Crystal	Space group	Theory	K0 [GPa]	observed
orthorhombic Hg2ScIn3Sn2S12	Imm2	r2SCAN+rVV10	58	-
monoclinic Mn(H2PO3)(H2PO2)	Cc	r2SCAN+U+rVV10	25	-
hexagonal GeSi8C9	P6_3cm	r2SCAN+rVV10	226	-
cubic Ag	P4_132	r2SCAN+rVV10	107	Ag (Fm-3m): bulk modulus = 100.7 GPa (298 K, isothermal)
ScPt4In	Amm2	r²SCAN	192	-
cubic Ca3Zn3W2O12	Ia-3d	r²SCAN	122	-
hexagonal HfTi36Si17N18	P-6m2	PBEsol	193	-
orthorhombic BaYHO2	Imma	r²SCAN	83	-
Cs5Cu3Sn2S8	P1	r2SCAN+rVV10	14	-
rhombohedral SrTh13RuS13	R3	r2SCAN+rVV10	113	-
tetragonal Ni2GaSi	P4/mmm	r²SCAN	181	-
monoclinic SbPO4	P2_1/m	r2SCAN+rVV10	46	bulk modulus = 36 GPa (monoclinic layered, 300 K, high-pressure powder XRD)
hexagonal InGaO3	P63/mmc	LDA	203	-
orthorhombic NaAlZr2N4	Cmcm	r2SCAN+rVV10	153	-
hexagonal CsNa2CaPt6B2	P6/mmm	r²SCAN	89	-
monoclinic ThSb3N	P2_1/m	r2SCAN+rVV10	69	-
hexagonal Hf5Ge2B8	P-6m2	PBEsol	207	-
hexagonal ScNbN2	P6_3/mmc	PBEsol	283	-
FePd	C2/m	r²SCAN	175	-
HfZr3Sn4O12	Pc	r²SCAN	41	-
NaAc3CdO6	R3m	r²SCAN	94	-
cubic AgTeS	P2_13	r2SCAN+rVV10	58	-
NiAs2O4	P42/mbc	r2SCAN+U	72	-
triclinic GdMg11FeSi11O36	P1	r²SCAN	212	-